* trigonal SnSi3 (tin silicide) [P3m1], (11-20) facet, 6.0 Å layer with hydrogen surface passivation: r²SCAN calculated direct band gap 2.620 eV
* θ-Al2O3(100), thickness t = 17.4 Å: HSE06@PBE calculated direct band gap 6.273 eV; vs measured: bulk Al2O3 (hR10, R-3c): band gap = 8.7 eV (ceramic, >99% purity)
* monoclinic SnGeSe2 [P21/m], two-dimensional crystal, 1-layer slab: LDA calculated direct band gap 1.129 eV
* corundum-type In2O3(0001) [R-3c], thickness t = 4.9 Å: HSE06@PBE calculated direct band gap 2.602 eV; vs measured: bulk In2O3 (Ia-3): band gap = 2.7 eV
* tetragonal Cu2GaBS4(100) [I-4], thickness t = 7.6 Å: GGA-PBEsol calculated direct band gap 1.249 eV
* ZrO2 [Pca21], (010) surface, 15.3 Å film: r²SCAN calculated direct band gap 3.957 eV; vs measured: bulk ZrO2 (monoclinic, P21/c): smallest direct gap = 5.3 eV (electron energy loss spectroscopy)
* β-Si3N4(0001), thickness t = 5.8 Å: LDA calculated direct band gap 2.267 eV; vs measured: bulk Si3N4 (c (cubic), Fd-3m): band gap = 4.8 eV
* fluorite CdF2(110) [Fm-3m], thickness t = 9.5 Å: PBE0@PBE calculated direct band gap 5.994 eV; vs measured: bulk CdF2 (Fm-3m): smallest direct gap = 8.7 eV
* 2H ε-GaSe, two-dimensional crystal, 1-layer slab: PBEsol+D3(BJ) calculated direct band gap 2.098 eV; vs measured: bulk GaSe (P-6m2): smallest direct gap = 2.13 eV (10 K, quoted from Cingolani 1988)
* cubic TiPdSi (titanium palladium silicide) [F-43m], (110) facet, thickness t = 4.1 Å: WC calculated direct band gap 0.338 eV
* antifluorite Rb2Se [Fm-3m]: PBE+D3(BJ) calculated direct band gap 2.142 eV
* monoclinic InGa3As3Sb(010) [Cm], thickness t = 10.4 Å: GGA-PBEsol calculated direct band gap 0.684 eV
* rhombohedral MgZrN2 (magnesium zirconium nitride) [R-3m]: HSE06@PBE calculated direct band gap 3.336 eV
* monoclinic Hf2SSe2Te [Pm]: r²SCAN+D3(BJ) calculated direct band gap 0.482 eV
* WSSe [P3m1], sheet, 2 layers: LDA calculated direct band gap 1.690 eV; vs measured: WSSe (alloy, P63/mmc): optical gap = 1.77 eV (1 layer, micro-photoluminescence peak)
* monoclinic InGa3N4 (indium gallium nitride) [Cm], (010) facet, thickness t = 8.2 Å: r²SCAN+D3(BJ) calculated direct band gap 1.550 eV; vs measured: In0.25Ga0.75N (alloy, wurtzite, P63mc): band gap = 2.71 eV (film, spectroscopic ellipsometry)
* monoclinic GeSiO4(010) [P21/c], thickness t = 8.7 Å: HSE06@PBE calculated direct band gap 4.585 eV
* trigonal CdHgZn2S4 (cadmium mercury zinc sulfide) [P3m1], (11-20) facet, thickness t = 8.0 Å: vdW-DF-cx calculated direct band gap 1.887 eV
* hexagonal InTe (indium telluride) [P63/mmc], two-dimensional crystal, 2 ML: PBE+D3(BJ) calculated direct band gap 1.083 eV; vs measured: InTe (P63/mmc): band gap = 2.1 eV (film, 1 layer, scanning tunnelling spectroscopy)
* monoclinic Mg4SeTe3(010) [Cm], thickness t = 11.3 Å: HSEsol calculated direct band gap 3.195 eV
* In4Se3S [Cm], sheet, 1 layer: HSE06@PBE calculated direct band gap 2.448 eV
* monoclinic Hg3ZnSe2Te2(010) [Cm], thickness t = 4.4 Å: WC calculated direct band gap 1.843 eV
* monoclinic In2Ga3As5 (indium gallium arsenide) [C2]: PBE0@PBE calculated direct band gap 1.348 eV; vs measured: Ga0.6In0.4As (alloy, F-43m): band gap = 0.9 eV (polycrystal, direct, n-type, extrapolated to 0 K, optical absorption)
* tetragonal YZnAsO(100) [P4/nmm], thickness t = 4.0 Å: HSE06@PBE calculated direct band gap 1.735 eV; vs measured: bulk YZnAsO (P4/nmm): band gap = 1.9 eV (optical)